Simulation summary

1. NaAlS2 (Pna21): DFT-HSE06 theoretical min. direct gap 4.88 eV
2. NbGa4 (Cm): DFT-r2SCAN net magnetization 0.00 Bohr magnetons per atom
3. RbLiSi2O5 (P21): DFT-r2SCAN ρ_calc 3.11 g cm⁻³, energy relative to competing phases -20 meV/atom, cohesive energy 5.68 eV/atom
4. K2HgBr4 (Pbam): r2SCAN+rVV10 cell volume per atom 32.7 Å³ per atom
5. LiLa2FeO6 (R-3): r2SCAN+rVV10 cell volume per atom 11.1 Å³ per atom
6. Ta4Ni (I4/m): DFT-PBE ρ_calc 15.33 g cm⁻³, energy relative to competing phases 139 meV/atom, cohesive energy 7.47 eV/atom, DOS at the Fermi level 1.13 per eV per atom
7. Cd3Mn2O5 (C2/m): r2SCAN+U energy relative to competing phases 21 meV/atom, DOS at the Fermi level 0.01 per eV per atom
8. NaFe2Cl7 (P21): DFT-PBE ρ_calc 1.76 g cm⁻³, energy relative to competing phases -21 meV/atom, cohesive energy 3.13 eV/atom
9. SiO2 (I4132): DFT-PBE cell volume per atom 26.8 Å³ per atom; vs experimental value: SiO2 (P3221): volume = 12.57 Å³/atom (diffraction)
10. Li3Cu2O4 (C2/m): DFT-r2SCAN net magnetization 0.00 Bohr magnetons per atom
11. CuCl3 (R-3): r2SCAN+rVV10 cell volume per atom 21.6 Å³ per atom
12. Ti2Ta3HgF2 (C2/m): r2SCAN+rVV10 formation energy from the elements -1.17 eV/atom